Simulation summary

GGA-PBEsol gives tetragonal lanthanum bismuth aluminum oxide (LaBiAl2O6) (I-42m) ([001] axis strained uniaxially by -1.5%) a strain energy Es of 2.035 meV/atom and a uniaxial stress (tension positive) of -3.880 GPa. PBE+D3(BJ) gives cubic ordered InSb0.25P0.75 (P-43m) (remark: without LO-TO splitting) a highest optical phonon frequency at Γ of 297 cm^-1. PET-MAD-S 1.6 (machine-learned potential) predicts that cubic nickel silicide (NiSi2) (Fm-3m) ([110] axis strained uniaxially by -1%) has a minimum optical phonon frequency ω_min at the Γ point (imaginary modes negative) of 322.4 cm^-1. Measurements on unstrained ZrO2 (tetragonal, P42/nmc) find a band gap of 5.8 eV. r2SCAN meta-GGA predicts that tetragonal ZrO2 ((001) plane strained biaxially by +2%, remaining dimensions unchanged) has a theoretical E_gap of 4.28 eV. GGA-PBEsol predicts that trigonal hafnium tantalum aluminum carbide (HfTaAlC) (P-3m1) has a V/N of 15.2 Å³/atom. rigid-ion Morse (force field) predicts that tetragonal ordered Ge0.5Si0.5O2 (P-42_1m) (+1.2% (100) biaxial strain) has a strain energy Es of 4.524 meV/atom and an average in-plane stress (tensile positive) of 6.694 GPa. PET-OMAD-S (machine-learned potential) predicts that tetragonal NiSi3P4 (I-42m) ([110] axis strained uniaxially by +4.5%) has a strain energy Es of 12.46 meV/atom and a uniaxial stress (tension positive) of 5.176 GPa. HSE06 hybrid DFT gives a 2D sheet of GeSe (+0.75% uniaxial strain along the shortest lattice vector) an electron affinity (EA) of 3.21 eV. GGA-PBE predicts that HfTiN2 (Pmmn) (+1.5% biaxial strain in the (001) plane, other dimensions held) has a DOS within ~0.2 eV of EF of 0.388 states/eV per atom, a strain energy Es of 9.148 meV/atom and an average in-plane stress (tensile positive) of 8.926 GPa. MACE-MPA-0 (machine-learned potential) predicts that TiHf3C3N (R3m) (+0.5% biaxial strain in the (0001) plane) has a V/N of 11.9 Å³/atom. r2SCAN meta-GGA gives rhombohedral NaAsVO4 (R-3) a theoretical Eg sampled on the k-grid (possibly larger than the full-zone gap, set to 0 when less than 0.1 eV) of 0.74 eV. PET-OMat-S (machine-learned potential) predicts that tetragonal Mn2IrPd intermetallic (P4/mmm) (remark: not the ground state; without LO-TO splitting) has a highest optical phonon frequency at Γ of 254 cm^-1. PET-OMat-S+D3(BJ) (machine-learned potential) predicts that wurtzite CdSe ([0001] axis strained uniaxially by +0.5%) has a strain energy Es of 0.132 meV/atom and a uniaxial stress (tension positive) of 0.293 GPa. r2SCAN meta-GGA predicts that rhombohedral RuRh intermetallic (R-3m) (-0.75% (11-20) biaxial strain) has a V/N of 13.5 Å³/atom. PET-MAD-S 1.6+D3(BJ) (machine-learned potential) gives orthorhombic Al2B4N5As (Amm2) a minimum optical phonon frequency ω_min at the Γ point (imaginary modes negative) of -172.2 cm^-1. In experiments on GaZnInO4 (R-3m), the electron mass is 0.2 m_e (Seebeck coefficient against carrier density). GGA-PBEsol gives rhombohedral gallium zinc indium oxide (GaZnInO4) (R3m) an electron band mass of 0.19 m0.